{"formula": "Cr1 I1 K1 O6", "sg": "P21/c", "xc": "r²SCAN+rVV10", "calculated Eg^dir [eV]": 3.02, "calculated SOC-corrected band gap [eV]": 2.97}
{"formula": "LiFeP2O7", "sg": "C2", "xc": "HSE06", "calculated Eg^dir [eV]": 4.06, "experiment": "LiFeP2O7 (P21): optical gap 2.58 eV (single crystal, absorption edge in optical transmission)"}
{"formula": "4H-SiC", "xc": "HSE06", "calculated Eg^dir [eV]": 4.37, "calculated SOC-corrected band gap [eV]": 3.13, "experiment": "band gap 3.2 eV (4H, 298 K); SiC (3C, F-43m): smallest direct gap 6.0 eV (298 K)"}
{"formula": "I6 K1 Na2 Sm1", "sg": "R3", "xc": "HSE06", "remark": "4f levels left out", "calculated Eg^dir [eV]": 4.46, "calculated SOC-corrected band gap [eV]": 4.05, "calculated direct gap Eg,dir with spin-orbit coupling included [eV]": 4.12}
{"formula": "BaCa4Te5", "sg": "C2/m", "xc": "r²SCAN+rVV10", "calculated Eg^dir [eV]": 2.37, "calculated SOC-corrected band gap [eV]": 1.56}
{"formula": "C7H9CuMo3N5O10", "sg": "P21/m", "xc": "HSE06", "calculated Eg^dir [eV]": 2.93}
{"formula": "O3 Pb1 Zr1", "sg": "R-3c", "xc": "GW (G₀W₀@r²SCAN)", "calculated Eg^dir [eV]": 4.10, "QP renormalization factor Z_VBM": 0.76, "quasi-particle pole strength at the conduction band bottom": 0.82, "calculated SOC-corrected band gap [eV]": 3.72, "calculated direct gap Eg,dir with spin-orbit coupling included [eV]": 3.72}
{"formula": "Nd1 S6 Tb3", "sg": "P21/m", "xc": "HSE06", "remark": "4f levels left out", "calculated Eg^dir [eV]": 1.81}
{"formula": "Ba2 S2 Se2 U1", "sg": "I4/mmm", "xc": "HSE06", "calculated Eg^dir [eV]": 1.23}
{"formula": "BaNb2O6", "sg": "Pbam", "xc": "GW (G₀W₀@r²SCAN)", "calculated Eg^dir [eV]": 4.95, "QP renormalization factor Z_VBM": 0.74, "quasi-particle pole strength at the conduction band bottom": 0.79, "calculated SOC-corrected band gap [eV]": 4.35, "calculated direct gap Eg,dir with spin-orbit coupling included [eV]": 4.94, "experiment": "BaNb2O6 (C2221): band gap 3.84 eV (powder, diffuse reflectance)"}
{"formula": "C18H12N4", "sg": "P-1", "xc": "HSE06", "calculated Eg^dir [eV]": 2.16, "calculated SOC-corrected band gap [eV]": 2.16}
{"formula": "Na2Np2HfS6", "sg": "C2/m", "xc": "HSE06", "calculated Eg^dir [eV]": 1.62}
{"formula": "Ce2 Fe2 O3 S2", "sg": "I4/mmm", "xc": "HSE06", "calculated Eg^dir [eV]": 0.46}
{"formula": "Cl5 Ga2 Sc1", "sg": "C2/c", "xc": "HSE06", "calculated Eg^dir [eV]": 3.34, "calculated SOC-corrected band gap [eV]": 3.30}
{"formula": "Bi1 In1 Na2 O4", "sg": "P2/m", "xc": "HSE06", "calculated Eg^dir [eV]": 3.26, "calculated SOC-corrected band gap [eV]": 2.54, "calculated direct gap Eg,dir with spin-orbit coupling included [eV]": 2.98}
{"formula": "F12 Pu1 Rb2 Zn3", "sg": "C2/m", "xc": "r²SCAN+U", "calculated Eg^dir [eV]": 1.57, "calculated SOC-corrected band gap [eV]": 1.68}